Simulation summary

formula, space group, case, method, remark, result, experiment
Co2WTeO8, "P2, #3", -, PBE, -, volume 11.2 Å^3/atom, -
GeSb2Te4, "R3m, #160", -, rVV10, without LO-TO splitting, highest Γ-point phonon frequency 167 cm^-1, "GeSb2Te4 (alloy, R-3m): highest zone-centre phonon = 172.5 cm⁻¹ (film, Raman scattering at 633 nm)"
ReWS2Se2, P-6m2, -, PBE+D3(BJ), -, density of electronic states g(E) within roughly 0.2 eV on either side of the Fermi level 0.428 states/eV per atom; spin polarization near the Fermi level 13.00 %; highest spin moment of any atom 0.395 Bohr magnetons, -
2H-SiC, -, -, SevenNet-l3i5 (machine-learned potential), -, elastic constant C44 103.9 GPa; Poisson's ratio from the Hill-averaged bulk and shear moduli 0.261; calculated Vickers hardness (empirical relation) 18.54 GPa; polycrystalline longitudinal sound velocity 10.94 km s⁻¹; aggregate shear-wave velocity V_S 6.223 km s⁻¹; θ_D from elastic constants 940.5 K, "SiC (phase not stated): Poisson's ratio = 0.19 (298 K), Knoop hardness = 24.52 GPa (CVD), longitudinal speed of sound = 11400 m/s (ceramic, sintered, high density plate, ultrasound), transverse speed of sound = 7.49 km/s, Debye temperature = 1200 K (298 K)"
WMoS4, "R3m, #160", -1.5% uniaxial strain along [1-100], MACE-MPA-0+D3(BJ) (machine-learned potential), -, E_strain 3.434 meV/atom; uniaxial tensile stress (negative in compression) -4.190 GPa, -
KHAs2O6, "P21/c, #14", +3.6% biaxial strain in the (100) plane, PBE, -, a-axis lattice constant 6.082 Å; b lattice parameter 10.18 Å; lattice parameter c 9.693 Å; D_calc 3.185 g/cm³; ⟨d_NN⟩ 1.706 Å; minimum distance from O to its nearest neighbors 1.013 Å, -
LiScF4, "R-3m, #166", +3% shear strain between [0001] and [1-100], LAK, doubtful, average electron effective mass 7.41 mₑ, -
ZrMoN2, "P-6m2, #187", +1.5% biaxial strain in the (0001) plane, PBEsol, -, volume 11.1 Å^3/atom, -
rutile GeO2, P42/mnm, "+2.4% biaxial strain in the (001) plane, other dimensions held", HSE06@PBE, -, calculated lowest direct bandgap 2.931 eV, "unstrained GeO2 (rutile, P42/mnm): band gap = 4.68 eV (10 K, optical absorption)"
SrCr2Ta2O9, "Aea2, #41", -, PBE+U, -, a-axis lattice constant 5.563 Å; b lattice parameter 24.33 Å; lattice parameter c 5.557 Å, -
Cd2SSe, P-6m2, -1.2% biaxial strain in the (0001) plane, r2SCAN, -, calculated lowest direct bandgap 0.703 eV, -
NiAl2, "I4/mmm, #139", -1% biaxial strain in the (001) plane, r2SCAN, -, density of electronic states g(E) within roughly 0.2 eV on either side of the Fermi level 0.252 states/eV per atom; ⟨v_F⟩ 8.049 10⁵ m/s, -